First-principles data

crystal & symmetry & case & experimental value & theory & remark & volume [Å³ per atom] \\
\hline
tetragonal MgBeHg2S4 & I-42m & - & - & r2SCAN & - & 22 \\
rhombohedral Sc2InAl2N5 & R3m & - & - & r2SCAN0 & - & 10 \\
GaAl2PSb2 & P3m1 & +1.2% biaxial strain in the (0001) plane & - & r2SCAN & - & 27 \\
half-Heusler MgAuSn & F-43m & - & volume = 21.95 Å³/atom (diffraction) & MS0 & - & 22 \\
tetragonal ordered Fe3Sn0.5Ge0.5 & P4/mmm & - & - & BEEF-vdW & - & 13 \\
trigonal GaAlNAs & P3m1 & at 3 GPa & - & r2SCAN & - & 16 \\
cubic TaMnIrTl & F-43m & - & - & PBEsol & - & 16 \\
monoclinic GaY2ScN4 & Cm & - & - & HSE06 & - & 13 \\
tetragonal Hf2GeN4 & I-42d & -2.4% uniaxial strain along [001] & - & r2SCAN+D3(BJ)-ATM+SOC & - & 12 \\
tetragonal CaZrSb & P4/nmm & - & - & HSE06 & - & 27 \\
monoclinic Ga5N4Sb & Cm & - & - & MACE-MPA-0 (machine-learned potential) & - & 14 \\
trigonal Ba2SrAs2 & P-3m1 & +0.75% biaxial strain in the (0001) plane & - & PBEsol & - & 35 \\
hexagonal Mo3N & P-6m2 & - & - & rMS-RPBEl & - & 13 \\
CoPdNi4 & P3m1 & +1.2% uniaxial strain along [11-20] & - & EAM (force field) & - & 12 \\
LaYO3 & P2/m & - & - & r2SCAN & - & 15 \\
orthorhombic Cd2Zn2S3Se & Cmm2 & +2.4% uniaxial strain along [010] & - & Stillinger-Weber (force field) & - & 23 \\
orthorhombic CSe2 & Cmce & at 1.5 GPa & - & PBEsol+D3(BJ) & doubtful: it relaxed to a cell whose proportions differ from the given one's by over 8% & 22 \\
trigonal ZrSnPt3Se10 & P3m1 & - & - & vdW-DF3-opt1 & - & 22 \\
PdAg & Fddd & - & - & EAM (force field) & - & 16 \\
SrRh2As2 & I4/mmm & +3.6% uniaxial strain along [001] & - & r2SCAN & - & 20 \\
tetragonal CaSnS2 & P4/nmm & started as Pmn21 & - & HSE06 & - & 24 \\
monoclinic HfZr2N4 & Cm & - & - & r2SCAN & - & 13 \\
SrTlB2O6 & R-3 & - & - & OFR2 & - & 13 \\
rhombohedral ordered In0.5Al0.5N & R-3m & at 5 GPa & - & r2SCAN-L & - & 10 \\